D022 VPt3 (I4/mmm), -3% uniaxial strain along [110]; DFT (PBEsol); magnetic moment per atom: 0.13 Bohr magnetons per atom [observed: unstrained VPt3 (I4/mmm): saturation moment per atom 0.025 μB (4.2 K, high-field magnetization to 150 kOe)]